Computed values

* wurtzite magnesium telluride, Te self-interstitial (Te_i): r2SCAN+rVV10 with HSE06 band edges unpaired-electron count n_unp at a net charge of +2 0.00, unpaired-electron count n_unp at a net charge of +1 1, unpaired-electron count n_unp at a net charge of 0 0.00, unpaired-electron count n_unp at a net charge of -2 0.00
* alpha-quartz SiO2 [P3221], C on O's site next to Hf on Si's site: r2SCAN (remark: C_O–Hf_Si(+3) has rearranged away from the named sites; C_O–Hf_Si(+3) may not be converged; C_O–Hf_Si(+2) may not be converged; the host may rearrange around C_O–Hf_Si(+2); the host may rearrange around C_O–Hf_Si(+3)) (2+/3+) CTL above the VBM 0.03 eV
* beryllium telluride (100) [F-43m, No. 216], top layer half a plane of Be, then Te, from the bulk band edges: r2SCAN ionization potential 5.20 eV
* GdCu3Fe4O12 (100) [Im-3, No. 204], top layer half a plane of O, then half a plane of Fe, half a plane of O and 2 O, from the bulk band edges: r2SCAN+U ionization potential 6.20 eV
* wolframite-type scandium tantalate (010), top layer 2 O, then Sc: r2SCAN specific surface energy 1.05 J m⁻²
* silicon carbide (10-11) [P63mc, No. 186], top layer Si, then C, SiC (out of Si3C3) and Si and, on the other side, top layer Si2C2 (out of Si3C3), then Si2C2: r2SCAN mean specific surface energy 3.59 J m⁻², average isotropic surface stress (positive = tensile) -0.5 N/m; vs experiment: SiC (phase not stated): mean surface energy 2.8 J/m² (ceramic)
* Pb3SI3Br [P21/m], (100) surface, ending in I over I and Pb, from the bulk band edges: HSE06 EA 4.00 eV
* Ti6Al2N (10-11) [P-3m1, No. 164], top layer 2 Ti, then 2 Ti: r2SCAN WF 3.61 eV
* Fe5Si3 [Im-3m], (211) surface, ending in half a plane of Fe2Si2 over Fe3Si: r2SCAN WF 4.71 eV
* Fe2GeO5 (010) [P-1, No. 2], top layer Fe2O4, then FeGe2O4, from the bulk band edges: r2SCAN+U ionization potential 6.44 eV
* Ta4CoP (001) [P4/mcc, No. 124], top layer CoP, then 4 Ta: r2SCAN WF 4.19 eV
* lithium iodide, V_I migration, rock-salt, singly positive: RPA+ on r2SCAN's orbitals barrier height for a single migration step of 4.26 Å (shortest jump length) 0.69 eV
* β-cobalt aluminide, dilute limit of V doping: r2SCAN (remark: it replaces Al; with a chemical potential of -1.07 eV for the replaced atom) heat of solution with respect to the pure elemental solute -0.34 eV
* chalcopyrite copper indium sulfide [I-42d, No. 122]: r2SCAN formation energy from the elements -0.64 eV/atom; vs experiment: formation enthalpy -222 kJ/mol, or -0.574 eV per atom (give or take 0.034, from 902 to 1,110 K, by Knudsen-cell mass spectrometry)
* rock-salt scandium mononitride (100), top layer ScN, then ScN, from the bulk band edges: r2SCAN ionization potential 3.76 eV
* CrSb3S8 [R-3m, No. 166]: r2SCAN+rVV10 total magnetic moment per atom 0.16 μB per atom